First-principles data

Within HSE06, corrected for spin-orbit coupling, L12 Pt₃Tm is found to have an E_form of -1.2 eV per atom. In the lab, Pt3Tm (Pm-3m) shows a formation enthalpy of -364.4 kJ/mol (powder, direct synthesis calorimetry). Within rVV10, VAlTe₂O₈ (P2₁/c, monoclinic) is found to have an E_form of -2.0 eV per atom. intermetallic WAl₄ (Cm, monoclinic) was studied in PBE0, where its E_form equals -0.2 eV per atom. hercynite (iron(II) aluminate) was studied in revPBE+D3 (remark: D3 may have made this false), where its E_form equals -2.4 eV per atom. In experiments on FeAl2O4 (Fd-3m), the formation enthalpy is -472.18 kcal/mol (298 K). molybdenum pentafluoride (C2/m, monoclinic) was studied in HSEsol (remark: it relaxed far from the starting structure), where its E_form equals -2.6 eV per atom. When MoF5 (C2/m) is measured, the formation enthalpy is -1385 kJ/mol. Within B3LYP, cotunnite-type SrH2 (Pnma) is found to have an E_form of -0.7 eV per atom. Measurements on it find a formation enthalpy of -42.3 kcal/mol (distorted PbCl2 type). B2 AuY (Pm-3m, cubic) was studied in revPBE+D3, where its E_form equals -0.8 eV per atom. Within HSE, calcite-type manganese(II) carbonate is found to have an E_form of -1.7 eV per atom. As measured, it has a formation enthalpy of -894.1 kJ/mol (298 K).